Ta<sub>2</sub>Nb<sub>2</sub>CN<sub>3</sub> in P-6m2, no. 187 ((0001) plane strained biaxially by +1.6%) was studied in DFT-PBE, where its lattice constant a equals 3.145 Å, its lattice constant c equals 10.47 Å, its density equals 11.14 g/cm³, its mean distance to the nearest neighbour equals 2.213 Å, its shortest distance from Ta to its first shell of neighbours equals 2.184 Å and its longest distance from Ta to its first shell of neighbours equals 2.294 Å.
Within DFT-PBE, Ti in P6/mmm (at 8 GPa) is found to have a lattice constant a of 4.478 Å, a lattice constant c of 2.775 Å, a density of 4.949 g/cm³, a mean distance to the nearest neighbour of 2.648 Å, a shortest distance from Ti to its first shell of neighbours of 2.585 Å and a longest distance from Ti to its first shell of neighbours of 2.934 Å. Experimentally, Ti (α, hcp, P63/mmc) at ambient pressure has a density of 4.51 g/cm³ (293 K). Experimentally, Ti (ω, hexagonal, P6/mmm) at ambient pressure has a = 4.625, c = 2.813 Å (298 K).
CaMgTa<sub>2</sub>N<sub>4</sub> in I-4m2, no. 119 ((001) plane strained biaxially by -1.5%) was studied in DFT-PBE, where its lattice constant a equals 4.375 Å, its lattice constant c equals 9.132 Å, its density equals 9.162 g/cm³, its mean distance to the nearest neighbour equals 2.189 Å, its shortest distance from Mg to its first shell of neighbours equals 2.189 Å and its longest distance from Mg to its first shell of neighbours equals 2.325 Å.
Within DFT-PBEsol, MoP<sub>2</sub> in C2/m, no. 12 is found to have a lattice constant a of 8.448 Å, a lattice constant b of 3.128 Å, a lattice constant c of 7.452 Å, a density of 6.102 g/cm³, a mean distance to the nearest neighbour of 2.383 Å and a β of the conventional cell of 119.2 °. In experiments on MoP2 (C2/m), c = 7.472 Å (X-ray diffraction, on the paper's own axes).
Within DFT-PBE, Cs<sub>4</sub>BiTaF<sub>12</sub> in P-3m1, no. 164 ([1-100] axis strained uniaxially by -1%) is found to have a lattice constant a of 6.673 Å, a lattice constant c of 10.93 Å, a density of 4.498 g/cm³, a mean distance to the nearest neighbour of 2.301 Å, a shortest distance from Cs to its first shell of neighbours of 2.860 Å and a longest distance from Cs to its first shell of neighbours of 3.370 Å.
IrCo2NiAl4 in Pmmm was studied in DFT-PBEsol, where its lattice constant a equals 2.891 Å, its lattice constant b equals 5.749 Å, its lattice constant c equals 5.796 Å, its density equals 8.217 g/cm³, its mean distance to the nearest neighbour equals 2.473 Å and its shortest distance from Co to its first shell of neighbours equals 2.444 Å.
TiSnS<sub>4</sub> in P3m1, no. 156 was studied in PBE+D3(BJ), where its lattice constant a equals 3.530 Å, its lattice constant c equals 11.48 Å, its density equals 3.953 g/cm³, its mean distance to the nearest neighbour equals 2.497 Å, its shortest distance from Sn to its first shell of neighbours equals 2.544 Å and its longest distance from Sn to its first shell of neighbours equals 2.547 Å.
BiVS<sub>4</sub> in P-6m2, no. 187 ([11-20] axis strained uniaxially by +1.6%) was studied in PBE+D3(BJ), where its lattice constant a equals 3.414 Å, its lattice constant c equals 11.87 Å, its density equals 5.332 g/cm³, its mean distance to the nearest neighbour equals 2.564 Å, its shortest distance from S to its first shell of neighbours equals 2.416 Å and its longest distance from S to its first shell of neighbours equals 2.719 Å.
Within DFT-PBEsol, TiWN<sub>2</sub> in P-6m2, no. 187 ((0001) plane strained biaxially by +2%) is found to have a lattice constant a of 2.924 Å, a lattice constant c of 5.353 Å, a density of 10.88 g/cm³, a mean distance to the nearest neighbour of 2.145 Å, a shortest distance from N to its first shell of neighbours of 2.136 Å and a longest distance from N to its first shell of neighbours of 2.173 Å.
Pb<sub>4</sub>Sn<sub>2</sub>S<sub>4</sub>TeSe in Amm2, no. 38 ((001) plane strained biaxially by +0.5%) was studied in DFT-PBE, where its lattice constant a equals 6.068 Å, its lattice constant b equals 6.073 Å, its lattice constant c equals 19.35 Å, its density equals 6.524 g/cm³, its mean distance to the nearest neighbour equals 2.825 Å and its shortest distance from Se to its first shell of neighbours equals 3.013 Å.
Within DFT-PBEsol, Ta<sub>3</sub>Nb<sub>3</sub>C<sub>2</sub>N<sub>4</sub> in Cm, no. 8 ((001) plane strained biaxially by +2%) is found to have a lattice constant a of 12.33 Å, a lattice constant b of 3.057 Å, a lattice constant c of 7.429 Å, a density of 11.49 g/cm³, a mean distance to the nearest neighbour of 2.180 Å and a shortest distance from C to its first shell of neighbours of 2.162 Å.
Mg<sub>14</sub>CuCoO<sub>16</sub> in P4/mmm, no. 123 ((001) plane strained biaxially by -1.5%) was studied in DFT-PBEsol, where its lattice constant a equals 8.311 Å, its lattice constant c equals 4.227 Å, its density equals 4.087 g/cm³, its mean distance to the nearest neighbour equals 2.066 Å, its shortest distance from Co to its first shell of neighbours equals 2.072 Å and its longest distance from Co to its first shell of neighbours equals 2.114 Å.
Within DFT-PBE, SnSi<sub>4</sub>C<sub>5</sub> in P3m1, no. 156 ((11-20) plane strained biaxially by +1.5%) is found to have a lattice constant a of 3.225 Å, a lattice constant c of 13.34 Å, a density of 4.064 g/cm³, a mean distance to the nearest neighbour of 1.929 Å, a shortest distance from Sn to its first shell of neighbours of 2.082 Å and a longest distance from Sn to its first shell of neighbours of 2.251 Å.
Within DFT-PBE, HgZnSTe in R3m is found to have a lattice constant a of 4.259 Å, a lattice constant c of 42.87 Å, a density of 6.298 g/cm³, a mean distance to the nearest neighbour of 2.570 Å, a shortest distance from Te to its first shell of neighbours of 2.666 Å and a longest distance from Te to its first shell of neighbours of 2.805 Å.
R-Nb<sub>2</sub>O<sub>5</sub> ([010] axis strained uniaxially by +1%) was studied in DFT-PBEsol, where its lattice constant a equals 12.80 Å, its lattice constant b equals 3.861 Å, its lattice constant c equals 3.955 Å, its density equals 4.516 g/cm³, its mean distance to the nearest neighbour equals 1.864 Å and its shortest distance from Nb to its first shell of neighbours equals 1.786 Å. Experimentally, unstrained Nb2O5 (phase not stated) has a density of 4.5 g/cm³.
Sn2Si4C5Ge in Pm (-1% uniaxial strain along [100]) was studied in DFT-PBE, where its lattice constant a equals 5.848 Å, its lattice constant b equals 3.335 Å, its lattice constant c equals 8.480 Å, its density equals 4.846 g/cm³, its mean distance to the nearest neighbour equals 1.970 Å and its shortest distance from C to its first shell of neighbours equals 1.871 Å.
Within DFT-PBEsol, cotunnite (PbCl<sub>2</sub>) in Pnma, no. 62 is found to have a lattice constant a of 7.546 Å, a lattice constant b of 4.486 Å, a lattice constant c of 9.075 Å, a density of 6.013 g/cm³ and a mean distance to the nearest neighbour of 2.848 Å. Experimentally, PbCl2 (Pnma) has a = 7.608, b = 4.525, c = 9.03 Å (on the paper's own axes) and a density of 5.98 g/cm³ (orthorhombic, 298 K).
Within DFT-r2SCAN, IrO2 in Pa-3 is found to have a lattice constant a of 4.902 Å, a density of 12.64 g/cm³, a mean distance to the nearest neighbour of 2.006 Å and a shortest distance from Ir to another atom of 2.006 Å. When IrO2 (P42/mnm) is measured, the density is 11.7 g/cm³.
TaWMoP<sub>3</sub> in Cm, no. 8 ((100) plane strained biaxially by -1%) was studied in DFT-PBE, where its lattice constant a equals 8.655 Å, its lattice constant b equals 3.235 Å, its lattice constant c equals 6.468 Å, its density equals 10.34 g/cm³, its mean distance to the nearest neighbour equals 2.457 Å and its shortest distance from P to its first shell of neighbours equals 2.442 Å.
MnNi<sub>3</sub>GaSi in Pmma, no. 51 was studied in DFT-PBE, where its lattice constant a equals 5.062 Å, its lattice constant b equals 4.014 Å and its lattice constant c equals 6.941 Å.
Mn2STe in R-3m (-2.4% uniaxial strain along [0001]) was studied in DFT-PBEsol, where its lattice constant a equals 3.735 Å, its lattice constant c equals 17.61 Å, its density equals 6.311 g/cm³, its mean distance to the nearest neighbour equals 2.518 Å, its shortest distance from Te to its first shell of neighbours equals 2.852 Å and its longest distance from Te to its first shell of neighbours equals 2.852 Å.
HfNbGe<sub>2</sub>O<sub>8</sub> in P-4m2, no. 115 (under an applied pressure of 4.5 GPa) was studied in DFT-PBE, where its lattice constant a equals 3.466 Å, its lattice constant c equals 10.59 Å, its density equals 7.111 g/cm³, its mean distance to the nearest neighbour equals 1.948 Å, its shortest distance from Hf to its first shell of neighbours equals 1.990 Å and its longest distance from Hf to its first shell of neighbours equals 1.990 Å.
MnFePt<sub>6</sub> in P4/mmm, no. 123 was studied in DFT-PBE, where its lattice constant a equals 3.916 Å, its lattice constant c equals 7.847 Å, its density equals 17.68 g/cm³, its mean distance to the nearest neighbour equals 2.759 Å, its shortest distance from Pt to its first shell of neighbours equals 2.755 Å and its longest distance from Pt to its first shell of neighbours equals 2.788 Å.
In2Ga2AlAs5 in Imm2 (Imm2 order with 40% unlike pairs) was studied in DFT-PBEsol, where its lattice constant a equals 4.117 Å, its lattice constant b equals 4.121 Å, its lattice constant c equals 29.28 Å, its density equals 5.151 g/cm³ and its mean distance to the nearest neighbour equals 2.500 Å.
Ti<sub>6</sub>AlSiC<sub>4</sub> in P-6m2, no. 187 was studied in DFT-PBE, where its lattice constant a equals 3.078 Å, its lattice constant c equals 18.18 Å, its density equals 4.347 g/cm³, its mean distance to the nearest neighbour equals 2.221 Å, its shortest distance from Al to its first shell of neighbours equals 2.896 Å and its longest distance from Al to its first shell of neighbours equals 3.078 Å. In experiments on Ti3Si0.5Al0.5C2 (alloy, P63/mmc), the density is 4.35 g/cm³ (polycrystal, 298 K).
EuGa2S2Se2 in Pm (+3% biaxial strain in the (001) plane) was studied in DFT-PBE, where its lattice constant a equals 6.301 Å, its lattice constant b equals 11.02 Å, its lattice constant c equals 6.194 Å, its density equals 4.605 g/cm³, its mean distance to the nearest neighbour equals 2.477 Å and its shortest distance from Se to its first shell of neighbours equals 2.427 Å.
Within DFT-PBE, BaCaTi<sub>2</sub>O<sub>6</sub> in Imm2, no. 44 ([100] axis strained uniaxially by -2%) is found to have a lattice constant a of 5.516 Å, a lattice constant b of 7.889 Å, a lattice constant c of 5.762 Å, a density of 4.889 g/cm³, a mean distance to the nearest neighbour of 2.018 Å and a shortest distance from Ti to its first shell of neighbours of 1.849 Å.
hexagonal Pd<sub>2</sub>Si (under an applied pressure of 7.5 GPa) was studied in DFT-PBEsol, where its lattice constant a equals 6.428 Å, its lattice constant c equals 3.371 Å, its density equals 9.951 g/cm³, its mean distance to the nearest neighbour equals 2.438 Å, its shortest distance from Si to its first shell of neighbours equals 2.390 Å and its longest distance from Si to its first shell of neighbours equals 2.598 Å. In the lab, Pd2Si (Fe2P type (C22), P-62m) at ambient pressure shows a = 6.528, c = 3.437 Å (Si-rich limit). In the lab, Pd2Si (P-62m) at ambient pressure shows a density of 9.59 g/cm³.
Within DFT-PBEsol, TaW<sub>3</sub>C<sub>2</sub> in P6<sub>3</sub>/mmc, no. 194 ((10-10) plane strained biaxially by -2.25%) is found to have a lattice constant a of 3.045 Å, a lattice constant c of 19.13 Å, a density of 16.77 g/cm³, a mean distance to the nearest neighbour of 2.216 Å, a shortest distance from C to its first shell of neighbours of 2.075 Å and a longest distance from C to its first shell of neighbours of 2.185 Å.
NiBSi<sub>9</sub>C<sub>9</sub> in P3m1, no. 156 was studied in DFT-PBE, where its lattice constant a equals 3.102 Å and its lattice constant c equals 25.72 Å.
Within DFT-PBEsol, Au<sub>4</sub>GaPb in R3, no. 146 (under an applied pressure of 3 GPa) is found to have a lattice constant a of 5.407 Å, a lattice constant c of 13.44 Å, a density of 15.59 g/cm³, a mean distance to the nearest neighbour of 2.769 Å, a shortest distance from Ga to its first shell of neighbours of 2.734 Å and a longest distance from Ga to its first shell of neighbours of 2.734 Å.
Within DFT-r2SCAN, PtNi<sub>3</sub>GeSi<sub>3</sub> in Pm, no. 6 ([100] axis strained uniaxially by -1%) is found to have a lattice constant a of 5.218 Å, a lattice constant b of 3.454 Å, a lattice constant c of 5.782 Å, a density of 8.413 g/cm³, a mean distance to the nearest neighbour of 2.303 Å and a shortest distance from Ni to its first shell of neighbours of 2.234 Å.